r2SCAN gives Ta₅Mo in Cmmm a volume of 17.6 Å³ per atom.

M05 predicts that ordered Ga₀.₅Al₀.₅N in P4̄m2 (at 2.5 GPa) has a calculated smallest direct gap of 5.191 eV.

r2SCAN predicts that Ba₂LiO₂Br in R3̄m (on the lattice of Sr2LiO2Br) has a lowest optical phonon at the zone centre (negative if imaginary) of 44.23 cm⁻¹, a mean electronic relative permittivity of 3.410, a long-wavelength refractive index (mean over directions) of 1.847 and a birefringence (extraordinary less ordinary index) of -0.145.

r2SCAN predicts that PdPbF₆ in R3̄m has a volume of 13.4 Å³ per atom.

r²SCAN+rVV10 predicts that 1T-tantalum diselenide in P3̄m1 has a volume of 22.2 Å³ per atom. In the lab, TaSe2 (P63/mmc) shows a volume of 21.75 Å³/atom (diffraction).

optB88-vdW predicts that BaPb₃F₈ in Pm3̄m has a calculated band gap of 4.56 eV.

PBEsol predicts that Sc₃IrGa₂Al₃ in P6̄2m has a volume of 17.3 Å³ per atom.

SevenNet-0+D3(BJ) (machine-learned potential) predicts that Sb₂Ti₄O₁₁ in C2/m has a formation energy of -2.59 eV per atom.

PBEsol gives Sc₃AlC in P6₃/mmc (on the lattice of Sc3AlO) (remark: doubtful) a resistivity from phonons at 300 K (in the basal plane) of 51.63 μΩ cm, a resistivity from phonons at 300 K (along c) of 44.84 μΩ cm, an electron-phonon coupling constant λ of 0.129 and an electrons' mean free path at 300 K of 9.441 nm.

PBEsol gives BaAl₂Se₄ in Cccm a highest zone-centre vibration of the computed cell of 425.1 cm⁻¹.

HSE06 predicts that Ta₂WReP₄ in P6̄m2 (remark: doubtful: it includes the strain energy of another functional's geometry) has a formation energy of -0.68 eV per atom.

PBEsol predicts that ZrMo₂NbN₄ in P4/mmm has a calculated band gap of 0.00 eV.

PBEsol gives NiAgIn4 in P4/mmm a formation energy of -0.09 eV per atom.

RPA@r²SCAN predicts that CsRbSiH₆ in F4̄3m has an energy of mixing from Cs2SiH6 and Rb2SiH6 in the Fm-3m structure of 6.252 meV/atom.

r2SCAN predicts that Ir₃Si in I4/mcm has a density of states within about 0.4 eV of the Fermi level of 0.540 states/eV per atom.

r2SCAN gives ordered Ba₀.₅Sr₀.₅BiBS₄ in Cm a formation energy of -1.10 eV per atom.